Within DFT-LDA, ReTe2 in P-6m2 (on the lattice of WTe2) (remark: doubtful) is found to have a maximum site-projected spin moment of 0.321 μB.
Within r²SCAN, BiCrO3 in R3c (remark: not the ground state) is found to have a maximum site-projected spin moment of 2.838 μB. Experiment gives BiCrO3 (monoclinic distorted perovskite, C2/c) an ordered moment of 2.55 μB (powder, for Cr, neutron diffraction).
Within HSE12, rhombohedral SrLa$_{2}$RuO$_{6}$ in R$\bar{3}$ is found to have a maximum site-projected spin moment of 1.670 μB.
AgMnTiS4 in Imma was studied in HSE, where its maximum site-projected spin moment equals 3.985 μB.